* zinc silicon nitride (ZnSiN2) (R3m): PBEsol lattice constant a 3.056 Å, lattice constant c 15.48 Å, density 4.835 g/cm³, mean distance to the nearest neighbour 1.777 Å, shortest distance between two atoms 1.653 Å
* GaAlPSb (I212121), mercury substitutional on gallium, 1 in every 8 substituted: PBE lattice constant a 5.835 Å, lattice constant b 5.838 Å, lattice constant c 11.94 Å, mean distance from the doped site to its 4 nearest neighbours 2.691 Å, change in volume per atom 0.921 %
* SrHfRu4Si4 (C2/m): PBEsol lattice constant a 10.30 Å, lattice constant b 4.127 Å, lattice constant c 8.292 Å, density 8.048 g/cm³, mean distance to the nearest neighbour 2.474 Å, β of the conventional cell 113.6 °
* NbSiAs (P4/nmm): PBE lattice constant a 3.509 Å, lattice constant c 7.953 Å, density 6.643 g/cm³, mean distance to the nearest neighbour 2.619 Å, shortest distance between two atoms 2.481 Å [lab value: a = 3.491, c = 7.899 Å (diffraction)]
* PtPdSi2 (Pmn21): PBEsol lattice constant a 3.559 Å, lattice constant b 5.544 Å, lattice constant c 5.967 Å, density 10.09 g/cm³, mean distance to the nearest neighbour 2.423 Å, shortest distance between two atoms 2.414 Å
* TiZrCN (P4/mmm): r2SCAN lattice constant a 3.206 Å, lattice constant c 4.435 Å, density 6.016 g/cm³, mean distance to the nearest neighbour 2.218 Å, shortest distance between two atoms 2.218 Å
* Mg2Ga3AlO8 (Imm2): LDA lattice constant a 5.735 Å, lattice constant b 5.824 Å, lattice constant c 8.131 Å
* cadmium metasilicate (CdSiO3) (C2/m): PBE lattice constant a 13.92 Å, lattice constant b 2.994 Å, lattice constant c 6.062 Å, density 4.988 g/cm³, mean distance to the nearest neighbour 1.757 Å, β of the conventional cell 96.54 ° [lab value: CdSiO3 (P21/c): density = 5100 kg/m³]